DFT results

formula  symmetry  case  theory  atomic volume [Å^3/atom]  observed
ScCoAs  Pnma  no spin  r2SCAN  14.8  -
wurtzite-stannite CZGSe  -  -  r2SCAN  21.8  Cu2ZnGeSe4 (I-42m): volume 21.73 Å³/atom (diffraction)
K2AgRhCl6  P2_1/c  -  HSEsol  23.6  -
Ge2AsTe  R-3m  -  r2SCAN+rVV10  26.0  -